Calculated properties

Sr2P (R-3m, No. 166) was studied in PBEsol, where its atomic volume equals 40.7 A^3/atom.

A substitutional Hf impurity at the Zr site in ZrNiGa (P-62m, No. 189) (1 out of 9) was studied in r²SCAN, where its substitution energy E_sub equals 0.07 eV.

Within r²SCAN, MgLa3Zn4(10-10) (R-3m, No. 166) (thickness t = 7.3 Å) is found to have a mean density of states in a window of roughly ±0.2 eV centred on EF of 0.891 states/eV per atom.

Hf4CuGa (P4/mcc, No. 124) was studied in HSE06, where its mean density of states in a window of roughly ±0.4 eV centred on EF equals 0.836 states/eV per atom.

chalcopyrite copper indium sulfide (I-42d, No. 122) was studied in HSE06, where its calculated maximum bandgap in the neighbourhood of the Fermi energy equals 1.241 eV and its calculated highest occupied to lowest unoccupied eigenvalue gap equals 1.241 eV. In experiments on it, the band gap is 1.53 eV (chalcopyrite, single crystal, 300 K, spectroscopic ellipsometry).

A neutral Ta-on-Mo antisite in Ta2Mo (I4/mmm, No. 139) (supercell of 27 atoms, under tantalum-rich conditions) was studied in r²SCAN, where its E_f equals 0.21 eV.

A substitutional Al impurity at the Ge site in Cr3Ge (Pm-3n, No. 223) (1 out of 8) was studied in r²SCAN+rVV10+SOC, where its substitution energy E_sub equals 0.16 eV.

Within MS-PBEl, TaCoNi2(100) (I-4m2, No. 119) (thickness t = 9.1 Å) is found to have a work function Φ of 4.36 eV.

Cd substituting for Ga (site 1 of 2) in Zn3Ga2Ge3N8 (Cmm2) (1 in 4) was studied in MACE-MPA-0 (machine-learned potential), where its substitution energy E_sub equals 2.48 eV.

Within vdW-DF-C09, a neutral Te monovacancy in ScTeI (P3m1, No. 156) (periodic cell with 27 atoms) is found to have a total magnetization of the cell of 2 μ_B and a largest atomic spin magnetic moment of 0.426 μ_B.

A substitutional Ta impurity at the In site in L12 Pt3In (Pm-3m, No. 221) (1 out of 8) was studied in HSE06, where its mean density of states in a window of roughly ±0.4 eV centred on EF equals 0.493 states/eV per atom.

Neutral H at an interstitial site in YAgZrS4 (Imma, No. 74) (28-atom supercell, elemental reference states) was studied in LDA (remark: doubtful: it includes the strain energy of another functional's geometry), where its E_f equals 0.51 eV.